Simulation summary

orthorhombic BaGe (space group #19) by r2SCAN -> average volume per atom 32.6 Å³/atom [experimental value: BaGe (Cmcm): volume = 32.45 Å³/atom (diffraction)]
orthorhombic K₃Mn₂H₂F₅ (space group #71) by r2SCAN+rVV10 -> maximum local moment m_max 3.85 μB, magnetisation μ0M 0.00 T, E(lowest non-FM order) − E(FM) -63 meV per magnetic atom
cubic La₃MgO (space group #221) by r2SCAN+rVV10 -> E_form -1.33 eV/atom
orthorhombic Fe₂Sn₂Si (space group #67) by r2SCAN -> net spin moment 0.00 Bohr magnetons per atom
orthorhombic CuTi₁₁O₂₄ (space group #71) by r2SCAN+U -> E_form -3.03 eV/atom
triclinic InVO₄ (space group #2), (01-1) slab by r2SCAN -> r2SCAN-calculated energy of nondissociative adsorption of H₂ -0.21 eV
cubic Nb₁₅MoCo₁₆Ge₁₂Si₄ (space group #217), (110) slab, without spin polarization by r2SCAN -> surface energy per unit area 2.57 J m⁻²
monoclinic Cu₂SiSe₃ (space group #9) by HSE06 -> average volume per atom 21.1 Å³/atom